tetragonal BeK<sub>2</sub>O<sub>2</sub> [I4/mmm] | MACE-MPA-0 (machine-learned potential) | bulk elastic modulus: 31 GPa
orthorhombic GaIn<sub>5</sub>As<sub>4</sub>Sb<sub>2</sub> [C222] | GGA-PBEsol | v<sub>t</sub> (polycrystal): 2.099 km s⁻¹ | θ<sub>D</sub> from the mean sound velocity: 226.5 K
wolframite-type WMgO<sub>4</sub>, (001) plane strained biaxially by +2%, remaining dimensions unchanged | r2SCANh | calculated E<sub>g</sub>: 4.68 eV; vs experimental value: unstrained WMgO4 (wolframite, P2/c): band gap 4.06 eV (direct, optical absorption)
tetragonal Al<sub>5</sub>CoTaTi [P4/mmm], keeping the TiTaNbAl<sub>5</sub> lattice | HSE | DOS within ~0.2 eV of E<sub>F</sub>: 0.261 states/eV per atom | spin polarisation of the electronic states near the Fermi level: -12.67 % | highest spin moment of any atom: 2.401 μB
monoclinic LaN<sub>2</sub> [C2/c] | r²SCAN | formation energy from the elements: -1.05 eV/atom
orthorhombic SnGaZnSb<sub>3</sub> [Imm2] | r²SCAN | V/N: 30.8 Å3/atom
orthorhombic GeSi<sub>4</sub>C [Imm2] | LDA+SOC | DOS within ~0.2 eV of E<sub>F</sub>: 0.040 states/eV per atom
hexagonal PdCeP [P6<sub>3</sub>/mmc] | r²SCAN | formation energy from the elements: -1.35 eV/atom
YSeF [Pnma] | GGA-PBEsol | V/N: 21.4 Å3/atom; vs experimental value: volume 21.28 Å³/atom (diffraction)
trigonal Cu<sub>3</sub>KSSe [P3m1] | HSE | calculated E<sub>g</sub>: 2.48 eV
monoclinic Sn<sub>4</sub>InCa [C2/m] | r²SCAN (remark: doubtful: it relaxed to a cell whose proportions differ from the given one's by over 8%) | V/N: 28.0 Å3/atom
RbAgF2 [R-3m] | r²SCAN | V/N: 24.5 Å3/atom
trigonal ZrMgTeO<sub>6</sub> [P312], ε<sub>biax</sub> = +2% in the (11-20) plane | PET-MAD-S 1.6+D3(BJ) (machine-learned potential) (remark: without LO-TO splitting) | maximum zone-center phonon frequency (no LO-TO splitting): 672 cm⁻¹
Ti2PdAu [Fm-3m] | HSE (remark: without LO-TO splitting) | maximum zone-center phonon frequency (no LO-TO splitting): 207 cm⁻¹
trigonal MgGeSe<sub>2</sub> [P-3m1] | optB88-vdW | bulk elastic modulus: 56 GPa
LaIrSiC [P4/nmm] | LDA | DOS within ~0.2 eV of E<sub>F</sub>: 0.187 states/eV per atom
tetragonal CuFeP [P4/nmm] | rev-vdW-DF2 | DOS within ~0.2 eV of E<sub>F</sub>: 0.489 states/eV per atom
B3 MgS | PET-OMat-S (machine-learned potential) | E − E(P42/mnm): -16.70 meV per atom
monoclinic ordered MgSiAs<sub>0.5</sub>P<sub>1.5</sub> [C2] | SCAN+rVV10 | hole conductivity effective mass (directional harmonic mean): 0.343 m_e
tetragonal IrCrTa<sub>2</sub> [P4/mmm], ε<sub>biax</sub> = -3.6% in the (001) plane | GGA-PBEsol (remark: without LO-TO splitting) | maximum zone-center phonon frequency (no LO-TO splitting): 277 cm⁻¹
hexagonal AlB<sub>2</sub> [P6/mmm], uniaxial [0001] strain of -0.5% | OFR2 | DOS within ~0.2 eV of E<sub>F</sub>: 0.122 states/eV per atom | energy relative to the unstrained structure: 0.324 meV per atom | uniaxial stress (tension positive): -2.262 GPa
orthorhombic ordered In<sub>0.2</sub>Ga<sub>0.8</sub>As<sub>0.8</sub>Sb<sub>0.2</sub> [Imm2] | TASK | electron effective mass: 0.05 m_e
cubic RhRuHfMg [F-43m] | PBEsol+DMFT | long-time d-shell moment in the paramagnet (maximum over sites): 0.069 μB | instantaneous d-shell moment (maximum over sites): 1.379 μB | m*/m<sub>band</sub>: 1.079
trigonal Al<sub>2</sub>Mo<sub>3</sub>Ta<sub>3</sub>C<sub>4</sub> [P-3m1] | r²SCAN | V/N: 12.8 Å3/atom